Simulation summary

1. C14 ZrAl₂: rev-vdW-DF2 lattice constant a 5.276 Å, lattice constant c 8.738 Å; vs experimental value: a = 5.284, c = 8.75 Å (295 K, powder X-ray diffraction)